1. SmPd₂Al₃ (P6/mmm, #191): BLYP a-axis lattice constant 5.532 Å, lattice constant c 4.263 Å [experiment: a = 5.413, c = 4.2 Å (diffraction)]
2. rubidium titanyl arsenate (Pna2₁, #33): PBE0 a-axis lattice constant 13.289 Å, lattice parameter b 6.696 Å, lattice constant c 10.768 Å [experiment: a = 13.261, b = 6.679, c = 10.769 Å (295 K, diffraction, on the paper's own axes)]
3. tetragonal silver indium selenide: PBE0 a-axis lattice constant 6.164 Å, lattice constant c 11.883 Å [experiment: a = 6.102, c = 11.69 Å (chalcopyrite, 298 K)]
4. tin selenohypodiphosphate (P2₁/c, #14): RPBE (remark: it relaxed far from the starting structure) a-axis lattice constant 7.394 Å, lattice parameter b 9.135 Å, lattice constant c 14.645 Å, crystallographic angle β 110.39 deg [experiment: a = 6.808, b = 7.682, c = 11.667 Å (single crystal, 293 K, single-crystal X-ray diffraction, on the paper's own axes)]
5. tetragonal Heusler Rh₂FeSn: PBEsol a-axis lattice constant 4.081 Å, lattice constant c 7.013 Å [experiment: a = 4.15, c = 6.91 Å]
6. LuCoC₂ (Amm2, #38): rVV10 a-axis lattice constant 3.466 Å, lattice parameter b 4.492 Å, lattice constant c 6.003 Å [experiment: a = 3.423, b = 4.489, c = 5.992 Å (orthorhombic CeNiC2-type, 298 K, Amm2 setting, single crystal XRD, on the paper's own axes)]
7. alpha-thallium: vdW-DF-cx a-axis lattice constant 3.473 Å, lattice constant c 5.513 Å [experiment: a = 3.438, c = 5.478 Å (α, hcp)]
8. ThSi2 (P6/mmm): LAK a-axis lattice constant 4.111 Å, lattice constant c 4.236 Å [experiment: a = 4.136, c = 4.126 Å (hexagonal)]
9. bismuth copper oxyselenide (P4/nmm, #129): revTPSS a-axis lattice constant 3.915 Å, lattice constant c 8.857 Å [experiment: a = 3.921, c = 8.913 Å (ZrCuSiAs-type tetragonal, powder, XRD refinement)]
10. scheelite-type calcium molybdate: HSEsol a-axis lattice constant 5.183 Å, lattice constant c 11.260 Å [experiment: a = 5.227, c = 11.434 Å (scheelite, 303 K, X-ray powder diffraction)]
11. LuNiSi3 (Cmmm): rev-vdW-DF2 a-axis lattice constant 3.891 Å, lattice parameter b 20.807 Å, lattice constant c 3.881 Å
12. K₃CdB₅O₁₀ (P2₁/c, #14): rVV10 a-axis lattice constant 7.527 Å, lattice parameter b 18.827 Å, lattice constant c 8.431 Å, crystallographic angle β 120.23 deg